{"formula": "B19 TiPd", "sg": "Pmma", "xc": "SCAN", "lattice parameter a [angstrom]": 4.545, "unit-cell parameter b [angstrom]": 2.780, "length of lattice vector c [angstrom]": 4.839, "experiment": "a = 4.55 Å (powder, X-ray diffraction, on the paper's own axes)"}
{"formula": "ceria (cerium dioxide)", "sg": "Fm-3m", "xc": "BEEF-vdW", "bulk modulus [GPa]": 161, "experiment": "bulk modulus = 204 GPa (fluorite, 300 K)"}